Crystal, Space group, Functional, Volume [Å³/atom], expt.
NaAlF4, No. 12, r²SCAN, 13.8, NaAlF4 (Cmcm): volume = 11.84 Å³/atom (diffraction)